Computed values

W3GeSi5(0 1 0) surface (Fmm2, #42), thickness t = 6.9 Å
functional: r2SCAN+rVV10
remark: doubtful: it includes the strain energy of another functional's geometry
surface formation energy: 2.7 J/m²

In2Ga3As3Sb2 (Cm, #8), neutral As vacancy (V_As) (site 3 of 3), supercell size: 30 atoms, reference: pure elements
functional: WC
remark: doubtful: it includes the strain energy of another functional's geometry
formation enthalpy: 1.4 eV

2H-WSSe (P63mc, #186), sheet, N = 2 layers
functional: HSE06@PBE
calculated VBM–CBM gap: 1.5 eV
experiment: WSSe (P3m1): optical gap 1.84 eV (film, 1 layer, photoluminescence band centre)

beta-Si3N4 (P63/m), (0001) surface, 4.4 Å film
functional: PBE0@PBE
calculated VBM–CBM gap: 3.3 eV
experiment: bulk Si3N4 (amorphous): band gap 5.0 eV (approximate value)

MoVS2Se2 (P3m1, #156)
functional: r2SCAN
DOS near EF (about ±0.4 eV): 0.156 states/eV per atom
spin polarisation in the vicinity of the Fermi level: -36.86 %
largest on-site spin moment: 0.947 Bohr magnetons

ScInSi2O7 (C2, #5), neutral Si vacancy (V_Si), supercell of 33 atoms
functional: r2SCAN+rVV10
cell spin magnetic moment: 4 Bohr magnetons
largest on-site spin moment: 0.999 Bohr magnetons

CdZnO2(1 1 0) surface (P4/mmm, #123), thickness t = 4.5 Å
functional: PBEsol
mean nearest-neighbour (NN) spacing: 2.139 angstrom
extent of the slab's atomic coordinates along the surface normal: 2.431 angstrom
minimum distance between any two atoms: 2.015 angstrom

WAl4 (I4/m), (110) surface, 9.3 Å film
functional: BLYP
work function: 3.5 eV

Pb3Sn2S2Se3 (Cm), Bi substituting for Pb (site 1 of 3), 1 in 9
functional: PBEsol
calculated energy gap between occupied and unoccupied states: 0.000 eV

CoPd3 (Pm-3m)
functional: PBE
density ρ: 10.84 g/cm^3
mean nearest-neighbour (NN) spacing: 2.736 angstrom
a-axis lattice constant: 3.869 angstrom
average distance between Pd and its 12 nearest neighbours: 2.736 angstrom
average distance between Co and its 12 nearest neighbours: 2.736 angstrom

C40 tantalum disilicide(0001) surface (P6222, #180), thickness t = 10.9 Å
functional: PBEsol
DOS near EF (about ±0.2 eV): 0.688 states/eV per atom

oxovanadium(V) phosphate (C2/m, #12), Sn at the P position (Sn_P), 1 out of 4
functional: PBE
remark: doubtful: the moment doesn't fit the electron count, so bands are partly filled on this k-mesh
cell spin magnetic moment: 0.720 Bohr magnetons
largest on-site spin moment: 0.088 Bohr magnetons

NaFeAs (P4/nmm), (100) surface, 5.9 Å film
functional: PBEsol
remark: doubtful
DOS near EF (about ±0.2 eV): 1.319 states/eV per atom

InBNSb (R3m, #160)
functional: r2SCAN
volume per atom: 17 Å^3/atom

L12 AgAu3 (Pm-3m, #221)
functional: EAM (force field)
Hill-averaged shear modulus GH: 32.22 GPa
modulus of elasticity (Hill average): 90.43 GPa
highest Γ-point phonon frequency of the simulation cell: 149.3 cm⁻¹
mixing enthalpy (reference states: Ag and Au, both in space group Fm-3m): -3.974 meV per atom
Poisson's ratio (Hill): 0.403
polycrystalline P-wave velocity: 3.395 km/s

ZrNbCN (P4/mmm, #123), neutral C vacancy (V_C), supercell size: 32 atoms, reference: pure elements
functional: MACE-MPA-0 (machine-learned potential)
formation enthalpy: 1.0 eV

SnSiGe2 (P3m1, #156), neutral Ge vacancy (V_Ge) (site 2 of 4), supercell of 32 atoms
functional: PBE
mean outward relaxation of the nearest neighbours around the defect: -0.252 angstrom
max. displacement of host atoms: 0.301 angstrom

AgSi4 (Fmmm, #69)
functional: PBEsol
volume per atom: 17 Å^3/atom

wurtzite zinc(II) sulfide(11-20) surface (P63mc, #186), thickness t = 5.8 Å
functional: GLLB-SC
calculated smallest valence-to-conduction band gap at the same k-point: 4.766 eV
experiment: bulk ZnS (2H, P63mc): band gap 3.91 eV (2 K, gap at Gamma)

MgO (Fm-3m)
functional: r2SCAN+rVV10
calculated VBM–CBM gap: 5.3 eV
experiment: band gap 7.8 eV (direct)

ScInN2 (P4/mmm, #123)
functional: HSE06
calculated VBM–CBM gap: 1.3 eV

Ir4C (Pm-3m)
functional: PW91
DOS near EF (about ±0.4 eV): 1.204 states/eV per atom

matlockite-type bismuthyl iodide, sheet, number of layers: 1
functional: LDA
valence band maximum below the vacuum level: 6.5 eV

alpha-germanium(II) sulfide, sheet, number of layers: 1
functional: PBEsol
valence band maximum below the vacuum level: 5.0 eV
experiment: GeS (orthorhombic (GeS-type, Pnma)): ionisation energy 5.7 eV (photoemission)

Ba3Ca (P63/mmc), neutral C interstitial, 24-atom cell, Ca-rich
functional: r2SCAN
formation enthalpy: 1.0 eV

Ga2AlAs3 (Imm2), (010) surface, 12.1 Å film
functional: PBEsol
valence band maximum below the vacuum level: 5.1 eV

lithium indium ditelluride(11-20) surface (P3m1, #156), thickness t = 4.5 Å
functional: PET-MAD-S 1.6 (machine-learned potential)
surface formation energy: 0.2 J/m²

La2Pt3AuSi4 (C2, #5)
functional: AM05
DOS near EF (about ±0.4 eV): 0.411 states/eV per atom

indium mononitride(1 1 0) surface (F-43m, #216), thickness t = 14.3 Å
functional: HSE06
calculated smallest valence-to-conduction band gap at the same k-point: 0.866 eV
experiment: bulk InN (zincblende, F-43m): band gap 0.61 eV (direct)

mercury(II) sulfide, (110) film, thickness: approx. 12 Å
functional: PBEsol
electron affinity (EA): 5.1 eV

InGaN2(0 1 0) surface (Cm, #8), thickness t = 5.0 Å
functional: PBEsol
calculated VBM–CBM gap: 0.6 eV
experiment: In0.5Ga0.5N (alloy, wurtzite, P63mc): band gap 1.75 eV (film, 295 K, optical absorption)

Zn2SSe (P3m1, #156), neutral Zn vacancy (V_Zn) (site 6 of 6), supercell of 36 atoms
functional: PBE+D3
remark: doubtful: the moment doesn't fit the electron count, so bands are partly filled on this k-mesh
cell spin magnetic moment: 0.597 Bohr magnetons
largest on-site spin moment: 0.074 Bohr magnetons